Relaxed structures from a DFT study of Pt on Li's site in LiTaO3 (R3c)

They can include metastable forms and reference structures, such as a clean host or a free molecule. Learned potentials proposed many of the starting structures, and made any amorphous part.

A periodic cell (Li15O48PtTa16, charge +3), relaxed in r2SCAN with forces of up to 0.16 eV/Å left:
80
Lattice="5.1374 -8.8982 0 -5.1374 -8.8982 0 -5.1374 -2.9661 -9.201" pbc="T T T"
Li -7.65 -16.26 -9.167
Li -2.64 -16.293 -9.17
Li -5.11 -11.936 -9.173
Pt 0.004 -11.865 -8.889
Ta -5.137 -14.83 -8.471
Ta -7.564 -10.338 -8.522
Ta -2.674 -10.281 -8.518
Ta -5.169 -6.078 -8.525
O -4.251 -19.496 -7.59
O -1.539 -11.733 -7.584
O -4.479 -4.358 -7.594
O -4.114 -16.145 -7.526
O -6.787 -15.052 -7.526
O -1.64 -15.039 -7.516
O -4.505 -13.282 -7.532
O -6.701 -11.697 -7.513
O -4.208 -10.577 -7.503
O -7.053 -8.857 -7.508
O -1.922 -8.848 -7.523
O -4.141 -7.257 -7.507
Li -5.145 -17.751 -6.916
Li -7.664 -13.356 -6.92
Li -2.599 -13.379 -6.916
Li -5.134 -8.896 -6.741
Ta -2.584 -16.316 -6.16
Ta -5.126 -11.882 -6.158
Ta -2.561 -7.4 -6.16
Ta 0.001 -11.866 -6.025
O -3.604 -17.649 -5.236
O -3.214 -14.781 -5.206
O -6.136 -13.189 -5.2
O -0.96 -13.228 -5.181
O -3.463 -12.092 -5.229
O -5.755 -10.334 -5.229
O -0.694 -10.347 -5.185
O -3.578 -8.717 -5.225
O -6.072 -7.636 -5.222
O -0.921 -7.619 -5.201
O -3.204 -5.847 -5.238
O -3.475 -3.118 -5.181
Li -5.136 -14.828 -4.658
Li -2.638 -10.37 -4.576
Li -7.657 -10.324 -4.579
Li -5.107 -5.997 -4.578
Ta -2.577 -13.386 -3.874
Ta -5.138 -8.899 -3.875
Ta -0.025 -8.874 -3.877
Ta -2.535 -4.438 -3.873
O -1.657 -18.021 -2.944
O -1.58 -14.675 -2.876
O -4.228 -13.544 -2.909
O 0.94 -13.544 -2.91
O -1.921 -11.834 -2.916
O -4.111 -10.219 -2.941
O 0.988 -10.212 -2.91
O -1.641 -9.088 -2.879
O 0.662 -7.359 -2.912
O -4.501 -7.346 -2.946
O -1.565 -5.786 -2.909
O -1.908 -2.926 -2.884
Li -2.53 -16.349 -2.326
Li -5.121 -11.814 -2.332
Li -2.615 -7.423 -2.335
Li 0.001 -11.863 -2.238
Ta 0.003 -5.936 -1.662
Ta 0.055 -14.785 -1.619
Ta -2.55 -10.455 -1.625
Ta 2.501 -10.36 -1.621
O -0.928 -16.224 -0.613
O -0.623 -13.307 -0.619
O -3.601 -11.71 -0.633
O 1.568 -11.683 -0.616
O -0.937 -10.596 -0.616
O -3.304 -8.877 -0.615
O 1.941 -8.816 -0.637
O -0.975 -7.286 -0.629
O -3.466 -6.161 -0.632
O 1.658 -6.103 -0.624
O -0.679 -4.41 -0.63
O -0.897 -1.594 -0.61

A periodic cell (Li15O48PtTa16, charge +1), relaxed in r2SCAN with forces of up to 0.14 eV/Å left:
80
Lattice="5.1374 -8.8982 0 -5.1374 -8.8982 0 -5.1374 -2.9661 -9.201" pbc="T T T"
Li -2.601 -16.323 -9.172
Li -5.135 -11.88 -9.16
Li -2.53 -7.449 -9.154
Pt -0.1 -11.822 -8.934
Ta -5.15 -14.829 -8.484
Ta -7.671 -10.377 -8.527
Ta -5.149 -6.022 -8.535
Ta -2.576 -10.457 -8.384
O -4.316 -19.437 -7.597
O -4.502 -4.33 -7.612
O -4.116 -16.134 -7.524
O -6.794 -15.046 -7.533
O -1.626 -15.01 -7.517
O -4.535 -13.285 -7.522
O -6.775 -11.695 -7.483
O -4.296 -10.572 -7.537
O -1.924 -8.86 -7.526
O -7.072 -8.843 -7.536
O -4.139 -7.239 -7.517
O -1.914 -11.632 -7.034
Li -5.14 -17.741 -6.887
Li -2.573 -4.444 -6.86
Li -2.673 -13.417 -6.811
Li -5.151 -8.903 -6.839
Ta -2.556 -16.319 -6.192
Ta -5.158 -11.85 -6.178
Ta -2.561 -7.426 -6.178
Ta -0.081 -11.883 -6.107
O -3.558 -17.635 -5.233
O -3.206 -14.775 -5.227
O -0.961 -13.253 -5.158
O -6.181 -13.19 -5.232
O -5.799 -10.322 -5.217
O -0.59 -10.318 -5.181
O -3.571 -8.741 -5.234
O -6.051 -7.627 -5.23
O -0.899 -7.603 -5.232
O -3.212 -5.89 -5.228
O -3.534 -3.174 -5.21
O -3.583 -12.11 -5.135
Li -5.145 -14.795 -4.6
Li -2.57 -10.397 -4.641
Li 2.563 -10.383 -4.606
Li -5.109 -5.982 -4.576
Ta -2.579 -13.38 -3.866
Ta -5.148 -8.904 -3.871
Ta 0.009 -8.854 -3.899
Ta -2.545 -4.458 -3.886
O -1.878 -11.829 -2.964
O -1.624 -9.112 -2.988
O -1.65 -17.997 -2.915
O -1.594 -14.693 -2.874
O 0.918 -13.555 -2.917
O -4.207 -13.534 -2.881
O -4.117 -10.216 -2.925
O 1.003 -10.196 -2.907
O -4.492 -7.36 -2.942
O 0.67 -7.342 -2.899
O -1.559 -5.767 -2.912
O -1.924 -2.917 -2.912
Li 0.002 -11.859 -2.274
Li -5.124 -11.839 -2.336
Li -2.564 -7.444 -2.31
Li 2.599 -7.422 -2.203
Ta 0.028 -14.795 -1.625
Ta -2.521 -10.422 -1.639
Ta 2.501 -10.384 -1.619
Ta 0.061 -5.943 -1.578
O -1.024 -16.188 -0.652
O -0.865 -10.641 -0.668
O -2.904 -8.804 -0.743
O -0.639 -13.326 -0.609
O -3.568 -11.67 -0.619
O 1.59 -11.722 -0.618
O 1.933 -8.865 -0.574
O -3.491 -6.146 -0.634
O 1.652 -6.141 -0.575
O -0.659 -4.355 -0.645
O -0.92 -1.603 -0.629
O -0.945 -7.19 -0.546

A periodic cell (Li15O48PtTa16, charge -1), relaxed in r2SCAN with forces of up to 0.32 eV/Å left:
80
Lattice="5.1374 -8.8982 0 -5.1374 -8.8982 0 -5.1374 -2.9661 -9.201" pbc="T T T"
Li -5.201 -11.844 -9.159
Li -2.546 -7.511 -9.151
Li -2.518 -16.234 -9.147
Ta -5.176 -14.817 -8.485
Ta -2.549 -10.409 -8.475
Ta -5.044 -5.816 -8.531
Ta -7.722 -10.325 -8.446
O -4.122 -16.115 -7.53
O -6.785 -15.023 -7.489
O -1.583 -15.048 -7.513
O -4.505 -13.282 -7.546
O -6.725 -11.693 -7.519
O -1.577 -11.714 -7.476
O -4.207 -10.582 -7.516
O -1.919 -8.856 -7.522
O -7.021 -8.821 -7.513
O -4.121 -7.249 -7.52
O -4.165 -19.426 -7.39
O -4.418 -4.526 -7.249
Li -2.562 -13.363 -6.881
Li -5.129 -8.873 -6.857
Li 0.009 -8.858 -6.841
Li -2.514 -4.44 -6.774
Ta -2.532 -16.278 -6.203
Ta 0.014 -11.862 -6.177
Ta -5.138 -11.848 -6.194
Ta -2.631 -7.412 -6.209
O -3.583 -17.595 -5.235
O -3.206 -14.763 -5.243
O -6.155 -13.17 -5.22
O -1.009 -13.165 -5.18
O -3.502 -12.082 -5.24
O -5.796 -10.318 -5.248
O -0.664 -10.326 -5.227
O -3.602 -8.727 -5.225
O -6.061 -7.632 -5.185
O -0.942 -7.604 -5.227
O -3.197 -5.893 -5.18
O -3.498 -3.14 -5.148
Li -2.583 -19.231 -4.64
Li -0.003 -14.826 -4.585
Li -2.582 -10.375 -4.56
Li 0.007 -5.909 -4.544
Ta -2.565 -13.346 -3.891
Ta -0.057 -8.853 -3.933
Ta -2.578 -4.444 -3.868
Ta -5.145 -8.922 -3.847
O -4.096 -10.364 -3.127
O -1.698 -18.022 -2.959
O -4.228 -13.572 -2.966
O -1.671 -9.155 -2.973
O -1.569 -14.673 -2.924
O 0.909 -13.547 -2.908
O -1.926 -11.831 -2.909
O 0.933 -10.233 -2.95
O -4.478 -7.369 -2.925
O 0.616 -7.371 -2.913
O -1.572 -5.756 -2.892
O -1.929 -2.914 -2.903
Li -0.036 -3.054 -2.381
Li -0.061 -11.87 -2.27
Li -2.524 -7.42 -2.345
Li 2.542 -7.389 -2.268
Ta 2.405 -10.374 -1.661
Ta -0.002 -14.814 -1.578
Ta -2.658 -10.438 -1.596
Ta 0.018 -5.902 -1.544
O -2.91 -8.606 -0.794
O -3.479 -11.937 -0.65
O 1.483 -11.71 -0.667
O -1.036 -16.124 -0.637
O -0.667 -13.303 -0.612
O -1.003 -10.589 -0.594
Pt -4.77 -9.351 -0.613
O 1.891 -8.832 -0.638
O -3.522 -6.078 -0.559
O 1.674 -6.142 -0.618
O -0.627 -4.359 -0.639
O -0.927 -7.17 -0.524
O -1.166 -1.769 -0.524

A periodic cell (Li15O48PtTa16, atomic moments summing to 0.9 μB), relaxed in r2SCAN with forces of up to 0.24 eV/Å left:
80
Lattice="5.1374 -8.8982 0 -5.1374 -8.8982 0 -5.1374 -2.9661 -9.201" pbc="T T T"
Li -2.555 -16.252 -9.177
Li -2.524 -7.501 -9.159
Li -5.187 -11.835 -9.139
Ta -5.164 -14.825 -8.471
Ta -2.563 -10.398 -8.483
Ta -5.1 -5.971 -8.529
Ta -7.695 -10.306 -8.439
O -4.122 -16.13 -7.512
O -1.594 -15.057 -7.5
O -6.794 -15.032 -7.496
O -4.497 -13.294 -7.522
O -6.714 -11.683 -7.513
O -1.593 -11.7 -7.481
O -4.216 -10.586 -7.52
O -7.003 -8.809 -7.498
O -1.938 -8.844 -7.525
O -4.15 -7.27 -7.494
O -4.439 -4.407 -7.514
O -4.157 -19.406 -7.412
Li -2.552 -13.355 -6.898
Li -5.119 -8.905 -6.857
Li -0.007 -8.863 -6.865
Li -2.538 -4.432 -6.819
Ta -2.558 -16.294 -6.182
Ta -5.134 -11.853 -6.187
Ta -0.004 -11.836 -6.2
Ta -2.597 -7.419 -6.185
O -3.568 -17.613 -5.214
O -3.209 -14.756 -5.238
O -6.153 -13.172 -5.221
O -0.996 -13.172 -5.222
O -3.501 -12.051 -5.213
O -5.792 -10.318 -5.232
O -0.655 -10.312 -5.247
O -3.584 -8.733 -5.209
O -6.067 -7.604 -5.174
O -0.931 -7.603 -5.221
O -3.222 -5.885 -5.217
O -3.509 -3.178 -5.204
Li -2.584 -19.275 -4.641
Li 0 -14.804 -4.565
Li -2.574 -10.364 -4.553
Li 0 -5.896 -4.554
Ta -2.562 -13.346 -3.903
Ta -5.164 -8.892 -3.886
Ta -0.045 -8.87 -3.916
Ta -2.58 -4.45 -3.88
O -4.217 -13.56 -2.964
O -4.158 -10.264 -2.966
O 0.936 -10.245 -2.951
O -1.66 -9.156 -2.966
O -1.67 -18.015 -2.908
O -1.561 -14.652 -2.923
O 0.913 -13.561 -2.917
O -1.925 -11.805 -2.924
O -4.488 -7.384 -2.895
O 0.63 -7.37 -2.917
O -1.567 -5.767 -2.917
O -1.951 -2.912 -2.92
Li -0.045 -3.039 -2.395
Li -0.038 -11.896 -2.281
Li -2.537 -7.431 -2.327
Li 2.564 -7.383 -2.256
Ta 0.004 -14.816 -1.568
Ta -2.602 -10.46 -1.585
Ta 2.408 -10.375 -1.645
Ta 0.025 -5.929 -1.579
O -2.908 -8.639 -0.76
O 1.487 -11.718 -0.653
O -0.644 -4.37 -0.657
O -1.041 -16.113 -0.634
O -0.656 -13.296 -0.609
O -3.483 -11.911 -0.639
O -0.971 -10.583 -0.583
O 1.88 -8.832 -0.636
O -3.509 -6.084 -0.56
O 1.667 -6.133 -0.629
Pt -4.766 -9.374 -0.493
O -0.928 -7.17 -0.539
O -1.174 -1.782 -0.508

A periodic cell (Li15O48PtTa16, charge +2, atomic moments summing to 0.9 μB), relaxed in r2SCAN with forces of up to 0.14 eV/Å left:
80
Lattice="5.1374 -8.8982 0 -5.1374 -8.8982 0 -5.1374 -2.9661 -9.201" pbc="T T T"
Li -7.666 -16.31 -9.153
Li -2.621 -16.305 -9.164
Li -5.129 -11.912 -9.164
Pt -0.032 -11.864 -8.933
Ta -5.149 -14.829 -8.473
Ta -7.609 -10.351 -8.514
Ta -2.659 -10.354 -8.451
Ta -5.16 -6.05 -8.52
O -4.275 -19.476 -7.596
O -4.492 -4.36 -7.593
O -4.121 -16.137 -7.518
O -6.793 -15.045 -7.52
O -1.637 -15.026 -7.514
O -4.524 -13.277 -7.525
O -6.733 -11.694 -7.492
O -4.271 -10.556 -7.509
O -7.059 -8.843 -7.517
O -1.935 -8.847 -7.522
O -4.146 -7.255 -7.504
O -1.7 -11.69 -7.369
Li -5.147 -17.756 -6.906
Li -2.635 -13.391 -6.865
Li -7.687 -13.347 -6.878
Li -5.152 -8.892 -6.78
Ta -2.576 -16.313 -6.169
Ta -5.145 -11.872 -6.156
Ta -2.565 -7.411 -6.163
Ta -0.03 -11.871 -6.064
O -3.586 -17.645 -5.236
O -3.21 -14.768 -5.221
O -6.152 -13.19 -5.204
O -0.96 -13.23 -5.167
O -3.498 -12.086 -5.206
O -5.777 -10.332 -5.211
O -0.659 -10.335 -5.186
O -3.576 -8.726 -5.217
O -6.068 -7.63 -5.216
O -0.914 -7.613 -5.214
O -3.213 -5.864 -5.228
O -3.497 -3.146 -5.199
Li -5.138 -14.816 -4.628
Li -7.687 -10.354 -4.59
Li -2.602 -10.375 -4.597
Li -5.115 -5.985 -4.575
Ta -2.578 -13.375 -3.867
Ta -5.146 -8.901 -3.865
Ta -0.011 -8.865 -3.885
Ta -2.55 -4.453 -3.869
O -1.658 -18.008 -2.923
O -1.588 -14.674 -2.875
O -4.226 -13.538 -2.905
O 0.924 -13.546 -2.909
O -1.907 -11.826 -2.938
O -4.122 -10.216 -2.921
O 0.99 -10.211 -2.914
O -1.63 -9.101 -2.924
O -4.5 -7.353 -2.932
O 0.665 -7.352 -2.909
O -1.567 -5.78 -2.903
O -1.923 -2.924 -2.895
Li -0.011 -11.856 -2.255
Li -5.131 -11.834 -2.334
Li -2.597 -7.451 -2.294
Li 2.608 -7.432 -2.25
Ta 0.036 -14.794 -1.609
Ta -2.544 -10.435 -1.617
Ta 2.494 -10.373 -1.619
Ta 0.025 -5.938 -1.623
O -3.098 -8.83 -0.68
O -0.986 -16.203 -0.634
O -0.637 -13.314 -0.607
O -3.587 -11.697 -0.62
O 1.572 -11.7 -0.611
O -0.906 -10.618 -0.637
O 1.93 -8.838 -0.606
O -0.961 -7.247 -0.594
O -3.481 -6.146 -0.623
O 1.65 -6.124 -0.603
O -0.669 -4.391 -0.633
O -0.92 -1.621 -0.624

A periodic cell (Li15O48PtTa16, charge +4, atomic moments summing to 0.9 μB), relaxed in r2SCAN with forces of up to 0.22 eV/Å left:
80
Lattice="5.1374 -8.8982 0 -5.1374 -8.8982 0 -5.1374 -2.9661 -9.201" pbc="T T T"
Li -5.151 -11.798 -9.182
Li -2.631 -7.456 -9.17
Li -7.64 -7.447 -9.146
Ta -5.134 -14.83 -8.437
Ta -7.757 -10.367 -8.437
Ta -2.602 -10.436 -8.412
Ta -5.105 -5.891 -8.447
Li -5.151 -8.871 -7.714
O -1.615 -15.033 -7.481
O -6.728 -11.682 -7.481
O -4.248 -10.591 -7.474
O -1.917 -8.887 -7.5
O -7.082 -8.838 -7.495
O -4.107 -7.251 -7.495
O -4.208 -19.431 -7.396
O -4.151 -16.147 -7.431
O -6.771 -15.02 -7.436
O -4.488 -13.31 -7.441
O -1.639 -11.719 -7.374
O -4.445 -4.443 -7.39
Li -2.563 -13.385 -6.867
Li -7.687 -13.323 -6.888
Li -0.027 -8.889 -6.861
Ta -0.004 -11.873 -6.254
Ta -2.611 -16.31 -6.199
Ta -5.131 -11.908 -6.198
Ta -2.54 -7.378 -6.219
O -3.201 -14.762 -5.195
O -6.155 -13.21 -5.203
O -3.483 -8.826 -5.177
O -0.912 -7.646 -5.197
O -6.028 -7.527 -5.17
O -3.516 -17.594 -5.131
O -1.005 -13.112 -5.093
O -3.56 -12.051 -5.126
O -5.88 -10.369 -5.147
O -0.564 -10.374 -5.096
O -3.2 -5.958 -5.13
O -3.55 -3.215 -5.101
Li -2.46 -10.471 -4.755
Li -5.117 -5.811 -4.764
Li 2.452 -10.42 -4.728
Li 0.005 -5.947 -4.575
Ta -5.113 -8.894 -4.261
Ta -2.607 -13.408 -3.875
Ta -0.039 -8.844 -3.877
Ta -2.489 -4.445 -3.897
Li 0 -11.832 -3.404
O -4.221 -13.551 -2.86
O 0.92 -13.544 -2.907
O -1.947 -11.799 -2.905
O 1.041 -10.2 -2.891
O 0.644 -7.352 -2.878
O -1.567 -5.774 -2.86
O -1.584 -14.672 -2.813
O -1.626 -9.101 -2.823
O -1.92 -2.937 -2.837
O -1.508 -17.947 -2.723
O -4.265 -10.14 -2.724
O -4.493 -7.485 -2.749
Li -2.518 -7.394 -2.269
Li 2.494 -7.39 -2.293
Li -0.003 -3.016 -2.25
Ta 0.035 -14.598 -1.611
Ta -2.416 -10.495 -1.57
Ta 2.415 -10.48 -1.569
Ta -0.007 -5.936 -1.568
Pt -5.141 -8.878 -1.452
O -0.882 -16.278 -0.557
O -3.536 -11.677 -0.561
O -3.325 -8.877 -0.596
O 1.964 -8.877 -0.574
O -3.559 -6.129 -0.555
O -0.902 -1.601 -0.568
O -0.715 -13.305 -0.492
O 1.601 -11.767 -0.491
O -0.894 -10.534 -0.49
O -1.042 -7.217 -0.546
O 1.635 -6.201 -0.545
O -0.592 -4.401 -0.541

A periodic cell (Li15O48PtTa16, charge +5, atomic moments summing to 1.8 μB), relaxed in r2SCAN with forces of up to 0.38 eV/Å left:
80
Lattice="5.1374 -8.8982 0 -5.1374 -8.8982 0 -5.1374 -2.9661 -9.201" pbc="T T T"
Li -5.159 -11.797 -9.181
Li -2.627 -7.456 -9.168
Li -7.638 -7.44 -9.162
Ta -5.136 -14.831 -8.439
Ta -2.603 -10.429 -8.407
Ta -7.734 -10.333 -8.396
Ta -5.108 -5.902 -8.436
Li -5.136 -8.872 -7.732
O -1.618 -15.032 -7.48
O -6.731 -11.689 -7.487
O -4.248 -10.589 -7.474
O -1.922 -8.882 -7.491
O -7.061 -8.823 -7.482
O -4.112 -7.242 -7.492
O -4.203 -19.423 -7.388
O -4.148 -16.153 -7.436
O -6.771 -15.019 -7.438
O -4.483 -13.309 -7.446
O -1.64 -11.716 -7.368
O -4.445 -4.432 -7.402
Li -2.558 -13.38 -6.875
Li -7.692 -13.324 -6.883
Li -0.032 -8.892 -6.864
Ta -0.006 -11.874 -6.255
Ta -2.619 -16.305 -6.192
Ta -5.123 -11.917 -6.202
Ta -2.537 -7.373 -6.211
O -3.218 -14.758 -5.2
O -6.153 -13.21 -5.203
O -5.893 -10.372 -5.16
O -3.484 -8.825 -5.177
O -0.91 -7.636 -5.191
O -6.03 -7.524 -5.157
O -3.519 -17.586 -5.121
O -1.007 -13.113 -5.093
O -3.562 -12.054 -5.119
O -0.561 -10.369 -5.094
O -3.195 -5.956 -5.122
O -3.555 -3.218 -5.098
Li -2.459 -10.474 -4.79
Li -5.112 -5.808 -4.774
Li 2.441 -10.422 -4.745
Li -0.002 -5.94 -4.566
Ta -5.118 -8.912 -4.268
Ta -2.608 -13.42 -3.893
Ta -0.045 -8.843 -3.882
Ta -2.489 -4.435 -3.898
Li 0.017 -11.845 -3.428
O -4.209 -13.557 -2.855
O 0.92 -13.557 -2.899
O -1.914 -11.82 -2.91
O 1.028 -10.203 -2.883
O 0.635 -7.359 -2.87
O -1.561 -5.758 -2.858
O -1.587 -14.685 -2.817
O -1.645 -9.087 -2.811
O -1.917 -2.927 -2.833
O -1.486 -17.937 -2.704
O -4.254 -10.154 -2.725
O -4.51 -7.511 -2.72
Li -2.514 -7.362 -2.289
Li 2.485 -7.396 -2.29
Li 0.002 -3.038 -2.259
Ta 0.009 -14.597 -1.613
Ta -2.386 -10.529 -1.617
Ta 2.403 -10.479 -1.576
Ta -0.004 -5.937 -1.573
Pt -5.12 -8.893 -1.446
O -3.537 -11.646 -0.56
O -3.41 -8.894 -0.558
O 1.977 -8.867 -0.579
O -3.56 -6.171 -0.568
O -0.888 -1.56 -0.575
O -0.859 -16.294 -0.536
O -0.716 -13.307 -0.486
O 1.601 -11.764 -0.491
O -0.892 -10.536 -0.496
O -1.062 -7.216 -0.546
O 1.631 -6.2 -0.541
O -0.579 -4.392 -0.544

A periodic cell (Li15O48PtTa16, charge +6, atomic moments summing to 2.7 μB), relaxed in r2SCAN with forces of up to 0.27 eV/Å left:
80
Lattice="5.1374 -8.8982 0 -5.1374 -8.8982 0 -5.1374 -2.9661 -9.201" pbc="T T T"
Li -5.156 -11.798 -9.172
Li -2.63 -7.454 -9.173
Li -7.638 -7.438 -9.166
Ta -5.136 -14.834 -8.427
Ta -2.608 -10.422 -8.385
Ta -7.726 -10.327 -8.382
Ta -5.085 -5.941 -8.382
Li -5.135 -8.891 -7.709
O -1.621 -15.016 -7.483
O -6.727 -11.692 -7.488
O -4.245 -10.602 -7.469
O -1.915 -8.885 -7.484
O -7.056 -8.816 -7.478
O -4.103 -7.275 -7.48
O -4.195 -19.425 -7.381
O -4.146 -16.159 -7.442
O -6.779 -15.023 -7.441
O -4.482 -13.316 -7.443
O -1.631 -11.723 -7.38
O -4.441 -4.445 -7.389
Li -2.562 -13.375 -6.873
Li -7.685 -13.323 -6.884
Li -0.026 -8.892 -6.872
Ta -0.005 -11.869 -6.257
Ta -2.63 -16.296 -6.19
Ta -5.125 -11.932 -6.197
Ta -2.521 -7.371 -6.197
O -3.22 -14.76 -5.198
O -6.155 -13.213 -5.199
O -5.893 -10.376 -5.171
O -3.485 -8.818 -5.175
O -0.902 -7.624 -5.19
O -6.033 -7.514 -5.175
O -3.524 -17.585 -5.113
O -1.006 -13.112 -5.092
O -3.563 -12.059 -5.112
O -0.569 -10.364 -5.097
O -3.191 -5.954 -5.112
O -3.556 -3.217 -5.088
Li -2.467 -10.472 -4.804
Li 2.441 -10.42 -4.769
Li -5.11 -5.804 -4.779
Li 0.002 -5.931 -4.559
Ta -5.135 -8.903 -4.306
Ta -2.603 -13.428 -3.896
Ta -0.055 -8.828 -3.895
Ta -2.485 -4.435 -3.901
Li 0.003 -11.858 -3.436
O 0.932 -13.548 -2.891
O -1.92 -11.826 -2.902
O 0.991 -10.217 -2.897
O 0.627 -7.365 -2.857
O -1.573 -14.695 -2.818
O -4.197 -13.57 -2.847
O -1.659 -9.08 -2.809
O -1.556 -5.746 -2.848
O -1.897 -2.91 -2.823
O -1.496 -17.944 -2.72
O -4.257 -10.122 -2.723
O -4.518 -7.531 -2.718
Li 2.48 -7.394 -2.301
Li -2.512 -7.342 -2.3
Li 0.028 -3.05 -2.292
Ta 0.012 -14.584 -1.622
Ta -2.363 -10.519 -1.626
Ta 2.348 -10.493 -1.625
Ta -0.004 -5.933 -1.567
Pt -5.137 -8.898 -1.445
O -3.579 -11.609 -0.574
O -3.416 -8.911 -0.551
O 2.016 -8.89 -0.578
O -3.569 -6.198 -0.574
O -0.869 -1.488 -0.553
O -0.85 -16.303 -0.541
O -0.717 -13.309 -0.489
O 1.596 -11.764 -0.499
O -0.891 -10.539 -0.494
O -1.067 -7.211 -0.542
O 1.635 -6.218 -0.534
O -0.572 -4.364 -0.547

A periodic cell (Li15O48PtTa16, charge +5, atomic moments summing to 1.8 μB), relaxed in r2SCAN with forces of up to 0.18 eV/Å left:
80
Lattice="5.1374 -8.8982 0 -5.1374 -8.8982 0 -5.1374 -2.9661 -9.201" pbc="T T T"
Li -2.662 -16.277 -9.153
Li -5.109 -11.949 -9.185
Li -7.638 -16.255 -9.145
Pt -0.003 -11.847 -8.868
Ta -7.522 -10.303 -8.487
Ta -2.734 -10.271 -8.473
Ta -5.182 -6.105 -8.515
Ta -5.142 -14.817 -8.44
O -4.252 -19.522 -7.576
O -1.525 -11.717 -7.562
O -4.521 -4.319 -7.597
O -4.107 -16.132 -7.505
O -6.789 -15.048 -7.499
O -1.638 -15.026 -7.487
O -4.514 -13.261 -7.514
O -6.728 -11.701 -7.483
O -4.246 -10.55 -7.465
O -1.912 -8.857 -7.505
O -7.038 -8.84 -7.474
O -4.136 -7.251 -7.489
Li -5.144 -17.723 -6.902
Li -7.668 -13.361 -6.917
Li -2.618 -13.377 -6.928
Li -5.135 -8.871 -6.69
Ta -2.589 -16.308 -6.138
Ta -5.13 -11.877 -6.134
Ta -2.562 -7.387 -6.141
Ta -0.012 -11.85 -5.957
O -3.617 -17.642 -5.215
O -3.224 -14.778 -5.174
O -6.13 -13.19 -5.172
O -3.465 -12.096 -5.203
O -5.757 -10.331 -5.201
O -3.587 -8.699 -5.207
O -6.081 -7.636 -5.196
O -0.925 -7.614 -5.172
O -3.197 -5.834 -5.208
O -0.954 -13.234 -5.143
O -0.716 -10.34 -5.136
O -3.473 -3.098 -5.148
Li -5.142 -14.83 -4.676
Li -2.671 -10.359 -4.621
Li -7.657 -10.298 -4.61
Li -5.096 -6.011 -4.628
Ta -2.595 -13.413 -3.872
Ta -5.14 -8.893 -3.859
Ta -0.036 -8.847 -3.861
Ta -2.495 -4.417 -3.871
O -1.651 -18.008 -2.908
O -4.225 -13.53 -2.875
O 0.952 -13.505 -2.881
O -1.897 -11.855 -2.895
O -4.098 -10.215 -2.934
O 0.981 -10.195 -2.875
O -4.501 -7.336 -2.921
O 0.656 -7.348 -2.886
O -1.567 -5.771 -2.879
O -1.587 -14.685 -2.831
O -1.647 -9.067 -2.831
O -1.895 -2.917 -2.84
Li -5.109 -11.809 -2.353
Li -2.6 -7.391 -2.384
Li -2.554 -16.348 -2.342
Li 0.012 -11.839 -2.208
Ta 0.082 -14.712 -1.677
Ta -2.517 -10.505 -1.68
Ta 0.007 -5.927 -1.65
Ta 2.475 -10.356 -1.629
O -0.853 -16.308 -0.568
O -0.614 -13.317 -0.591
O -3.605 -11.666 -0.595
O 1.559 -11.659 -0.59
O -0.955 -10.594 -0.591
O -3.404 -8.891 -0.574
O 1.979 -8.792 -0.603
O -0.98 -7.284 -0.609
O -3.497 -6.203 -0.593
O 1.662 -6.099 -0.599
O -0.692 -4.406 -0.609
O -0.876 -1.543 -0.568

A periodic cell (Li15O48PtTa16, charge +3), relaxed in r2SCAN with forces of up to 0.19 eV/Å left:
80
Lattice="5.1374 -8.8982 0 -5.1374 -8.8982 0 -5.1374 -2.9661 -9.201" pbc="T T T"
Li -5.145 -11.796 -9.159
Li -2.63 -7.451 -9.153
Li -7.639 -7.446 -9.162
Ta -5.136 -14.831 -8.438
Ta -7.769 -10.377 -8.447
Ta -2.545 -10.434 -8.448
Ta -5.108 -5.885 -8.445
Li -5.135 -8.894 -7.77
O -1.618 -15.023 -7.49
O -6.724 -11.682 -7.492
O -4.223 -10.607 -7.495
O -1.928 -8.883 -7.49
O -7.07 -8.834 -7.502
O -4.114 -7.253 -7.5
O -4.206 -19.425 -7.394
O -4.147 -16.148 -7.436
O -6.772 -15.031 -7.438
O -4.492 -13.319 -7.436
O -1.62 -11.729 -7.398
O -4.436 -4.435 -7.404
Li -2.569 -13.378 -6.856
Li -7.677 -13.33 -6.862
Li -0.027 -8.886 -6.852
Ta -2.593 -16.321 -6.208
Ta -5.124 -11.885 -6.21
Ta -0.003 -11.872 -6.242
Ta -2.559 -7.392 -6.21
O -3.199 -14.76 -5.209
O -6.162 -13.194 -5.208
O -5.886 -10.366 -5.158
O -3.498 -8.813 -5.162
O -0.914 -7.639 -5.199
O -6.032 -7.524 -5.161
O -3.518 -17.598 -5.144
O -1.002 -13.116 -5.106
O -3.551 -12.042 -5.142
O -0.575 -10.365 -5.11
O -3.208 -5.949 -5.147
O -3.553 -3.21 -5.1
Li -5.135 -14.83 -4.621
Li 0.013 -14.706 -4.63
Li -2.464 -10.457 -4.647
Li 2.452 -10.429 -4.637
Ta -5.137 -8.901 -4.233
Ta -2.612 -13.402 -3.883
Ta -0.03 -8.839 -3.881
Ta -2.503 -4.455 -3.887
Li 0.002 -11.861 -3.352
O 0.916 -13.597 -2.909
O -4.225 -13.546 -2.869
O -1.95 -11.787 -2.918
O 1.039 -10.209 -2.909
O 0.663 -7.357 -2.877
O -1.563 -5.784 -2.871
O -1.551 -17.939 -2.754
O -1.575 -14.647 -2.846
O -4.235 -10.173 -2.756
O -1.619 -9.103 -2.838
O -4.486 -7.489 -2.754
O -1.933 -2.937 -2.848
Li -2.52 -7.402 -2.251
Li 2.538 -7.375 -2.255
Li -0.016 -3.014 -2.251
Ta 0.012 -14.655 -1.562
Ta -2.427 -10.486 -1.564
Ta 2.412 -10.458 -1.564
Ta -0.002 -5.938 -1.572
Pt -5.138 -8.899 -1.481
O -0.955 -16.209 -0.596
O -3.532 -11.679 -0.558
O -3.28 -8.862 -0.601
O 1.927 -8.898 -0.562
O -3.534 -6.114 -0.554
O -0.901 -1.621 -0.591
O -0.719 -13.305 -0.496
O 1.597 -11.766 -0.502
O -0.893 -10.534 -0.494
O -1.028 -7.214 -0.547
O 1.622 -6.182 -0.541
O -0.592 -4.399 -0.549
